In2Ga2SSe3 (P3m1), under biaxial strain of +2% in the (0001) plane | HSE06@PBE | computed Eg^dir 0.853 eV
NaBr (Fm-3m), lattice parameters set to NaCl values | HSE06@PBE | computed Eg^dir 6.008 eV; vs observed: unstrained NaBr (NaCl structure, Fm-3m): band gap 7.5 eV (approximate value)
CaTiSiO5 (C2/c), under biaxial strain of +1.5% in the (100) plane | LDA | computed Eg^dir 3.089 eV
zinc-blende GaP | HSEsol | computed Eg^dir 2.446 eV; vs observed: smallest direct gap 2.8 eV
cubic PbTiO3 (Pm-3m) | PBE0 | computed Eg^dir 3.427 eV
BiF3 (Pnma) | PBE | computed Eg^dir 5.248 eV
wurtzite GaN (P63mc) | PW91 | computed Eg^dir 1.741 eV; vs observed: band gap 3.44 eV (wurtzite, 300 K)
wurtzite CdS (P63mc), -2% uniaxial strain along [11-20] | HSE06@PBE | computed Eg^dir 2.064 eV; vs observed: unstrained CdS (wurtzite, P63mc): band gap 2.5 eV
Cd2Sc2AlGaO8 (Pm), lattice parameters set to Mg2Sc2AlGaO8 values | r2SCAN | computed Eg^dir 3.040 eV
InSbNAs (P3m1) | r2SCAN (remark: doubtful: the gap is so narrow that the bands may be crossed or inverted) | computed Eg^dir 0.276 eV
SrPbAsI (R3m) | PBEsol | computed Eg^dir 1.472 eV
Hf5SiN8 (F-43m) | r2SCAN | computed Eg^dir 1.581 eV
NaLiY2Se4 (Cm), lattice parameters set to NaLiY2S4 values | mBJ | computed Eg^dir 1.785 eV
YI3 (P-31m), lattice parameters set to BiI3 values | PBE | computed Eg^dir 2.790 eV
Sr2HfSnO6 (I4/m), -2% biaxial strain in the (001) plane | PBE | computed Eg^dir 4.572 eV
2H-ZnS, -3.6% (11-20) biaxial strain, out-of-plane dimension fixed | PBE | computed Eg^dir 2.381 eV; vs observed: unstrained ZnS (2H, P63mc): band gap 3.91 eV (2 K, gap at Gamma)
6H-ZnSe | HSE06+D3(BJ) | computed Eg^dir 2.545 eV; vs observed: ZnSe (zincblende, F-43m): band gap 2.82 eV (0 K)
LiAlF4 (R-3m) | PW91 | computed Eg^dir 6.878 eV
Ga3AlP3As (Cm), [010] axis strained by +3%, remaining dimensions unchanged | PBEsol | computed Eg^dir 1.187 eV
K5NaSe3 (P-62m), on the lattice of Rb5NaSe3 | HSE06@PBE | computed Eg^dir 1.819 eV
AgCu3O2 (Cmce), -1% biaxial strain in the (001) plane | PBE | computed Eg^dir 0.505 eV
LaYS3 (P3m1), +3.6% uniaxial strain along [0001] | GW (G0W0 from PBE) | computed Eg^dir 3.354 eV; vs observed: unstrained LaYS3 (P21/m): band gap 2.0 eV (at an unstated temperature)
cubic Rb2SnBr6, under biaxial strain of +1% in the (110) plane | GW (G0W0 from PBE) | computed Eg^dir 3.321 eV
BiAl3O6 (Cm) | HSE06@PBE | computed Eg^dir 1.350 eV
2H-YCuO2 (P63/mmc), at 12 GPa | r²SCAN+rVV10 | computed Eg^dir 3.023 eV
ordered Sn0.5Si0.5O2 (C2221), under biaxial strain of +2% in the (001) plane | r²SCAN+rVV10 | computed Eg^dir 3.580 eV
ordered Ge0.5Si2.5N4 (I-4), under biaxial strain of +3% in the (110) plane | HSE06@PBE | computed Eg^dir 4.530 eV
ordered InSe0.5S0.5 (P3m1), P = 6 GPa | GW (G0W0 from PBEsol) | computed Eg^dir 1.376 eV
CsPbI2Br perovskite (P4/mmm) | HSE06@PBE | computed Eg^dir 1.940 eV
CsKGe2Br6 (Pm), on the lattice of CsRbGe2Br6 | PBE0@PBE | computed Eg^dir 4.861 eV
MoSTe (R3m), under biaxial strain of +1.5% in the (0001) plane | GW (G0W0 from PBE) | computed Eg^dir 1.627 eV
Ga6P4SbAs (Cm) | PBEsol+D3(BJ) | computed Eg^dir 0.796 eV